crystal	symmetry	method	volume per atom [Å³/atom]	experiment
Fe2Ge3	P-4c2, No. 116	rev-vdW-DF2	14	-
FeB-type HfSi	Pnma	PBE+D3	17	volume = 16.97 Å³/atom (diffraction)
TiOCl	Pmmn	LDA	15	volume = 17.06 Å³/atom (diffraction)
cubic Laves phase PrPt2	-	OFR2	19	volume = 19.09 Å³/atom (diffraction)
rock-salt RbCl	Fm-3m	rev-vdW-DF2	35	volume = 35.63 Å³/atom (diffraction)
dipotassium disilicate (K2Si2O5)	Cc, No. 9	PET-OMat (a learned potential that was trained on PBE), at its own relaxed structure and not DFT's	16	volume = 15.15 Å³/atom (150 K, diffraction)
sillenite-type bismuth silicon oxide	-	HSEsol	15	volume = 15.63 Å³/atom (diffraction)
alpha-Fe2O3	R-3c	HSEsol	10	volume = 10.06 Å³/atom (diffraction)